r2SCAN predicts that 6H-carborundum (under +1.8% shear between [11-20] and [1-100]) has a hole mass (harmonic mean over directions) of 0.672 m_e, an energy relative to the unstrained cell of 2.171 meV/atom and a shear stress of 3.737 GPa. In experiments on unstrained SiC (6H, P63mc), the hole mass is 1 m_e (single overall value). MACE-MPA-0 (machine-learned potential) predicts that NbCr2B4 (space group Immm) (remark: without LO-TO splitting) has a highest zone-center phonon frequency of 800 cm⁻¹. WC gives Tl2MnF4 (space group I4/mmm) a lowest optical phonon at the zone centre (negative if imaginary) of -29.95 cm⁻¹. PBEsol predicts that Lu2V2O7 (space group Fd-3m) (on the lattice of Lu2Zr2O7) has a net magnetic moment of 0.18 μB per atom. When unstrained Lu2V2O7 (pyrochlore, Fd-3m) is measured, the saturation moment per atom is 0.169 μB (4.2 K). r2SCAN gives SiO2 (silicon(IV) oxide) (space group P6222) a volume of 13.6 Å³ per atom. As measured, SiO2 (P6222) has a volume of 13.23 Å³/atom (diffraction). SevenNet-0 (machine-learned potential) gives Mo4NbNi (space group Cmmm) (in the NbWMo4 lattice) a bulk modulus of 148 GPa. TM predicts that AgBiZn (space group C2/m) has a theoretical band gap of 0.00 eV. r2SCAN gives GaMgPd4Zn2 (space group Amm2) a density of states within about 0.4 eV of the Fermi level of 0.292 states/eV per atom and an energy relative to the P4/mmm order of 4.086 meV/atom. PBEsol gives 2H-germanium carbide (biaxial ε_∥ = -1.5%, (0001) plane) an energy relative to the unstrained cell of 8.670 meV/atom and a mean in-plane stress, positive in tension of -7.955 GPa. r2SCAN predicts that Br2Li4O (space group I4/mmm) (biaxial ε_∥ = +2%, (110) plane) has a volume of 15.4 Å³ per atom. r2SCAN gives Cd2GeO4 (space group I4/mmm) (on the lattice of Pb2GeO4) a reflectance at 589 nm of 18.89 %, a refractive index at 589 nm of 2.446, an extinction coefficient at 589 nm of 0.434, a refractive index at 193 nm of 1.804 and an extinction coefficient at 193 nm of 0.911. PBEsol gives CuInO6Si2 (space group R3) (remark: doubtful: the gap is so narrow that the bands may be inverted) a mean electron effective mass of 0.36 electron masses.